Stillinger-Weber (force field) gives Cd7 S4 Se3 [Imm2] a bulk modulus of 58 GPa. PBEsol predicts that Cd1 Hf1 Zn1 [P4/nmm] has a lowest optical phonon at the zone centre (negative if imaginary) of 51.70 cm⁻¹, a resistivity from phonons at 300 K (in the basal plane) of 22.93 μΩ cm, a resistivity from phonons at 300 K (along c) of 38.51 μΩ cm, an electron-phonon coupling constant λ of 0.544 and an electrons' mean free path at 300 K of 7.625 nm. r2SCAN predicts that cubic BAs [F-43m] (at 3 GPa) has a lattice constant a of 4.751 Å, a density of 5.309 g/cm³, a mean distance to the nearest neighbour of 2.057 Å, a shortest distance from B to its first shell of neighbours of 2.057 Å, a longest distance from B to its first shell of neighbours of 2.057 Å and a change in volume of -2.022 %. Experimentally, BAs (F-43m) at ambient pressure has a density of 5.22 g/cm³. Experimentally, BAs (zinc blende, F-43m) at ambient pressure has a = 4.778 Å. HSE06 predicts that As2 Li3 Y1 [C2/m] has a volume of 17 Å³ per atom. vdW-DF3-opt2 predicts that RbKAg2Te2 [P-3m1] has a calculated band gap of 0.4 eV. LDA gives As4 Ti3 [I$\bar{4}$3d] a density of states within about 0.4 eV of the Fermi level of 0.530 states/eV per atom. r2SCAN predicts that Br2 I1 Li1 [R$\bar{3}$m] (remark: doubtful) has a mean electronic relative permittivity of 4.443 and a long-wavelength refractive index (mean over directions) of 2.108. PBEsol gives Al3 Ge1 Ru4 [P4/mmm] a volume of 13 Å³ per atom. BLYP predicts that Al1 F6 Na1 Tl2 [Fm$\bar{3}$m] has a lowest optical phonon at the zone centre (negative if imaginary) of 55.06 cm⁻¹. r2SCAN+rVV10 gives As1 Ba2 P1 Y2 [Imma] a formation energy of -1.0 eV per atom. HSE06 gives Ag2HgSiTeSe3 [Pmn21] (remark: doubtful: it includes the strain energy of another functional's geometry) an energy of mixing from Ag2HgSiTe4 and Ag2HgSiSe4 in the Pmn21 structure of 15.59 meV/atom. SevenNet-l3i5+D3(BJ) (machine-learned potential) predicts that Sn4TiS4Se6 [P3m1] (+1.5% biaxial strain in the (0001) plane) has a volume of 24 Å³ per atom. HSE06 predicts that Al4 As2 N1 P1 [P$\bar{4}$2m] has an elastic Debye temperature of 511.4 K. HSE06 predicts that Ag1 Ge1 Li1 Te4 Zn1 [I$\bar{4}$] has a calculated band gap of 0.9 eV. PBEsol gives In6SbPTe4 [C2/m] a density of 6.886 g/cm³, a mean distance to the nearest neighbour of 2.912 Å, a lattice constant a of 22.15 Å, a lattice constant b of 4.224 Å, a lattice constant c of 7.376 Å and a β of the conventional cell of 109.1 °. v2-sregTM predicts that L12-ordered CrPt$_{3}$ (+2.25% biaxial strain in the (110) plane, other dimensions held) has a calculated band gap of 0.0 eV. vdW-DF3-opt1 predicts that NbVO5 [Pmn21] (+2.4% biaxial strain in the (001) plane) has a volume of 13 Å³ per atom. HSE06 predicts that IrN2 [P21/c] (remark: without LO-TO splitting) has a highest zone-center phonon frequency of 973 cm⁻¹. r2SCAN+rVV10 predicts that tin(IV) oxide (SnO$_{2}$) [Pbca] (+1.5% biaxial strain in the (001) plane, other dimensions held) has a calculated band gap of 1.3 eV. Measurements on unstrained SnO2 (P42/mnm) find a band gap of 3.6 eV (bulk). LDA predicts that cobalt monoboride (CoB) [P6$_{3}$/mmc] has a density of states within about 0.2 eV of the Fermi level of 0.191 states/eV per atom and a mean Fermi velocity of 5.443 10⁵ m/s. PET-OMat-S (machine-learned potential) predicts that Cu2 Ga1 Zn4 [I4/mmm] has a bulk modulus of 76 GPa. HSE06 gives tetragonal SiS2 [I-42d] (-4.5% uniaxial strain along [001]) a calculated band gap of 4.3 eV. r2SCAN predicts that Ba1 Li1 P2 Sc1 [I$\bar{4}$m2] has a formation energy of -1.3 eV per atom. HSE06 predicts that Fe3 Ge1 [Pm$\bar{3}$n] has a density of states within about 0.4 eV of the Fermi level of 0.275 states/eV per atom, a spin polarisation near the Fermi level of -43.04 % and a largest spin moment on one atom of 3.032 μB. In the lab, Fe3 Ge1 (Pm-3m) shows an ordered moment of 2.2 μB (for Fe, magnetization and Mossbauer spectroscopy). PET-MAD-S 1.6 (machine-learned potential) predicts that stannite copper cadmium tin sulphide [I$\bar{4}$2m] (+3.6% uniaxial strain along [100], other dimensions held) has an energy relative to the unstrained cell of 7.119 meV/atom and a uniaxial stress, positive in tension of 2.945 GPa. HSE06 gives Al2 Cu2 Ga1 [P$\bar{3}$m1] a calculated band gap of 0.0 eV. LDA predicts that F6 Mo1 Sr1 [P312] has a volume of 16 Å³ per atom. r2SCAN+D3(BJ) gives Ti2Sn [P63/mmc] a formation energy of -0.4 eV per atom. LDA gives As1 Ga2 N2 Sb1 [P3m1] (on the lattice of Ga2AlN2As) a density of states within about 0.2 eV of the Fermi level of 0.309 states/eV per atom. OFR2 gives Ge2 Pt1 S6 [C2/m] a calculated smallest direct gap of 1.161 eV. HSE12s predicts that Cr1 S2 Sn1 [R$\bar{3}$m] (remark: not the ground state) has a net magnetic moment of 0.8 μB per atom. PET-OMAD-S (machine-learned potential) predicts that Cu1 Ge1 P2 [I$\bar{4}$2d] has a shear modulus (Hill average) of 19.91 GPa, a Young's modulus (Hill average) of 55.66 GPa, an elastic constant C11 of 104.0 GPa, an elastic constant C12 of 90.01 GPa, an elastic constant C13 of 79.72 GPa and an elastic constant C33 of 110.9 GPa.